{"compound": "GeSe", "system": "nanosheet, +2% uniaxial strain in its plane, at right angles to a shortest lattice vector", "method": "DFT-LDA", "VBM depth below vacuum [eV]": 4.47}
{"compound": "BC8 Si", "method": "GGA-PBEsol", "remark": "doubtful", "G_VRH [GPa]": 66.51, "E_VRH [GPa]": 160.9, "ν_VRH": 0.209, "empirically estimated Vickers hardness [GPa]": 10.04, "polycrystalline longitudinal elastic wave velocity vl [km/s]": 8.360, "aggregate shear-wave velocity VS [km/s]": 5.068, "lab value": "Si (Fd-3m): shear modulus 64.1 GPa, Poisson's ratio 0.23 (substrate, approximate), longitudinal speed of sound 8430 m/s, transverse speed of sound 5.34 km/s; Si (diamond, Fd-3m): Knoop hardness 1150 kgf/mm² (300 K); Si (phase not stated): Young's modulus 165 GPa (melt-infiltrated phase in SiC/SiC composite matrix, nanoindentation)"}
{"compound": "cubic SrClI", "space_group": "No. 216", "method": "GGA-PBEsol", "lowest ω_opt(Γ) (< 0 if imaginary) [cm^-1]": 94.80, "average high-frequency dielectric constant": 3.493, "long-wavelength index of refraction (isotropic average)": 1.869, "birefringence (ne − no)": 0.000}
{"compound": "Ta2O5", "space_group": "Pmm2", "system": "-3.6% uniaxial strain along [010]", "method": "HSEsol", "calculated min. direct gap [eV]": 4.084, "lab value": "unstrained Ta2O5 (Amm2): band gap 4.0 eV (powder, diffuse reflectance)"}
{"compound": "SnSi2", "space_group": "Imm2", "system": "+2.25% shear strain between [010] and [001]", "method": "r²SCAN", "remark": "doubtful: the k-points may have missed a band edge, or a crossing of bands", "CBM effective mass [mₑ]": 0.23}
{"compound": "monoclinic CoCu", "space_group": "No. 12", "system": "C2/m order", "method": "EAM (force field)", "average volume per atom [Å³ per atom]": 11.5}
{"compound": "tetragonal YIn2BN4", "space_group": "No. 139", "method": "MACE-MPA-0 (machine-learned potential)", "C11 [GPa]": 137.1, "C12 [GPa]": 79.27, "C13 [GPa]": 132.6, "C33 [GPa]": 482.0, "C44 [GPa]": -20.92}
{"compound": "cubic Na2WO4", "system": "-1.5% uniaxial strain along [111]", "method": "CHGNet 0.3.0 (machine-learned potential)", "strain energy Es [meV per atom]": 0.502, "σ (uniaxial, tension positive) [GPa]": -0.721}
{"compound": "monoclinic ZrTi3Ge4Si4", "space_group": "No. 5", "method": "r²SCAN", "D(E) averaged from about 0.4 eV below to about 0.4 eV above EF [states/eV per atom]": 0.341}
{"compound": "tetragonal YNi2B2C", "space_group": "No. 139", "method": "PW91", "average volume per atom [Å³ per atom]": 10.9}
{"compound": "orthorhombic WGeO4", "space_group": "No. 52", "method": "r²SCAN+rVV10", "calculated min. direct gap [eV]": 1.464}
{"compound": "orthorhombic FePtNi2", "space_group": "No. 47", "system": "-0.8% biaxial strain in the (001) plane", "method": "EAM (force field)", "strain energy Es [meV per atom]": 1.446, "average in-plane stress (σxx + σyy)/2 (tensile > 0) [GPa]": -2.523}